Formula & Symmetry & System & Method & Remark & Result & experimental value \\
\hline
hexagonal Ce2Fe12P7 (cerium iron phosphide) & P-6 & As_P center (site 1 of 3), 1 out of 14 & DFT-LDA & - & electronic DOS in a window of about ±0.4 eV centered on the Fermi energy 1.015 states/eV per atom; spin polarisation of the electronic states near the Fermi level 1.55 %; net spin magnetisation per cell 1.007 μB; maximum site-projected spin moment 0.365 μB & - \\
rhombohedral B2PSb & R3m & (11-20) slab, 3.5 Å thick layer & r2SCAN meta-GGA & - & surface energy per unit area 0.84 J m⁻² & - \\
cubic CaGeO3 perovskite & Pm-3m & - & DFT (PBEsol) & - & average volume per atom 10.4 Å³/atom & CaGeO3 (Pnma): volume = 10.32 Å³/atom (diffraction) \\
monoclinic BaCoTe2O8 & C2/m & - & DFT (PBEsol) & - & incompressibility 40 GPa & - \\
cubic MnZnFe4O8 (manganese zinc iron oxide) & F-43m & - & r2SCAN meta-GGA & doubtful: the average over energy may be far from the value at the Fermi level itself, and can even change the other way & electronic DOS in a window of about ±0.4 eV centered on the Fermi energy 0.308 states/eV per atom & - \\
Mg2InN & R-3m & (11-20) surface, 4.8 Å film & HSE06 hybrid DFT & doubtful: it includes the strain energy of another functional's geometry & surface energy per unit area 1.30 J m⁻² & - \\
tetragonal intermetallic Ta3Nb4Rh & P4/mmm & (110) slab, 4.6 Å thick layer & DFT (PBEsol) & - & surface energy per unit area 2.50 J m⁻² & - \\
tetragonal LaPd2GaGe (lanthanum palladium gallium germanide) & P4/nmm & - & MS-B86bl & - & electronic DOS in a window of about ±0.4 eV centered on the Fermi energy 0.652 states/eV per atom & - \\
trigonal Ta2Nb3C2N3 & P3m1 & neutral V_N center (site 2 of 3), 40-atom host supercell, chemical potentials taken from the elemental phases & PET-OMat-S (machine-learned potential) & - & ΔEf 3.80 eV & - \\
rhombohedral HoOF & - & - & EV93 & - & magnetic moment 1.33 μB/atom & - \\
wurtzstannite Cu2ZnSiSe4 & - & Fe_Cu center, 1 out of 8 & r2SCAN meta-GGA & - & lattice parameter along the a axis 7.745 Å; unit-cell parameter b 6.790 Å; unit-cell parameter c 6.458 Å; avg. dopant–NN distance (4 neighbors) 2.425 Å; volume change per atom 0.472 % & - \\
tetragonal intermetallic WRu2 & I41/amd & (001) slab, 11.7 Å thick layer & MVS & - & work function 4.90 eV & - \\
In4GaTe4Se & Imm2 & (100) surface, 6.4 Å film & PET-OMAD-S (machine-learned potential) & - & surface energy per unit area 0.40 J m⁻² & - \\
lacroixite (NaAlPO4F) & - & Si_P center, 1 out of 4 & DFT-LDA & doubtful: it includes the strain energy of another functional's geometry & energy of substitution 1.29 eV & - \\
monoclinic intermetallic MgGa5 & C2/m & (110) slab, 11.0 Å thick layer & r2SCAN meta-GGA & doubtful: it includes the strain energy of another functional's geometry & surface energy per unit area 0.56 J m⁻² & - \\
tetragonal intermetallic Hf4NiAl & P4/mcc & neutral V_Hf center, 24-atom host supercell, chemical potentials taken from the elemental phases & r2SCAN+rVV10 & - & ΔEf 2.82 eV & - \\
tetragonal Na2CdSnS4 (sodium cadmium tin sulfide) & I-4 & (100) slab, 9.7 Å thick layer & r2SCAN meta-GGA & - & surface energy per unit area 0.40 J m⁻² & - \\
tetragonal Cs3Au2I (cesium gold iodide) & P4/mmm & neutral V_Cs center (next to 4 Au, 6 Cs and 4 I), simulation box of 24 atoms & HSE06 hybrid DFT & - & calculated energy of the lowest unoccupied state relative to the highest occupied state 0.000 eV & - \\
tetragonal intermetallic Sc3AgIn2 & P4/mmm & (110) slab, 4.7 Å thick layer & r2SCAN+SOC & - & surface energy per unit area 1.13 J m⁻² & - \\
rhombohedral HgZn3S3Se & R3m & - & PET-MAD-S 1.6+D3(BJ) (machine-learned potential) & without LO-TO splitting & top zone-centre optical mode 339 cm⁻¹ & - \\
trigonal Zr3TiVGe3 (zirconium titanium vanadium germanide) & P-31m & Sb_Ge center, 1 out of 12 & HSE06 hybrid DFT & - & electronic DOS in a window of about ±0.4 eV centered on the Fermi energy 0.382 states/eV per atom & - \\
NaSrGaF6 & P312 & O substituting for F, 16.7% O & DFT (PBEsol) & - & net spin magnetisation per cell 1 μB; maximum site-projected spin moment 0.809 μB & - \\
In3Au3PdSn2 & P3m1 & neutral In vacancy (6-fold site), 36-atom cell, from the pure elements & HSE06 hybrid DFT & doubtful: it includes the strain energy of another functional's geometry & ΔEf 1.23 eV & - \\
orthorhombic intermetallic Ba3Sr2Ca & Cmmm & - & r2SCAN meta-GGA & - & average volume per atom 57.6 Å³/atom & - \\
trigonal intermetallic Y3PtPd2In3 & P31m & - & HSE06 hybrid DFT & - & electronic DOS in a window of about ±0.4 eV centered on the Fermi energy 0.547 states/eV per atom & - \\
trigonal Ga4Al2N5As & P3m1 & C_N center (site 5 of 5), 1 out of 15 & DFT (PBEsol) & - & electronic DOS in a window of about ±0.4 eV centered on the Fermi energy 0.058 states/eV per atom & - \\
rhombohedral InGe6Te8 & R-3 & - & HSE06 hybrid DFT & doubtful: it includes the strain energy of another functional's geometry & ΔHf -0.03 eV per atom & - \\
monoclinic Sc6GeTe5 & C2/m & (010) slab, 18.3 Å thick layer & r2SCAN meta-GGA & - & work function 3.24 eV & - \\
La2YIn3Te6 & C2/m & - & r2SCAN meta-GGA & - & average volume per atom 36.3 Å³/atom & - \\
NbWMn4 & F-43m & Zr substituting for W, 1 in 4 & DFT (PBEsol) & - & lattice parameter along the a axis 6.709 Å; avg. dopant–NN distance (16 neighbors) 2.857 Å; volume change per atom 1.797 % & - \\
tetragonal intermetallic AgCuAl3 & I4mm & (110) slab, 11.9 Å thick layer & DFT (PBEsol) & doubtful & electronic DOS in a window of about ±0.2 eV centered on the Fermi energy 0.457 states/eV per atom & - \\
tetragonal intermetallic Fe5PtPdNi3 & P4mm & (110) slab, 7.3 Å thick layer & HSE06 hybrid DFT & - & electronic DOS in a window of about ±0.2 eV centered on the Fermi energy 0.307 states/eV per atom; spin polarisation of the electronic states near the Fermi level -22.25 %; maximum site-projected spin moment 3.534 μB & - \\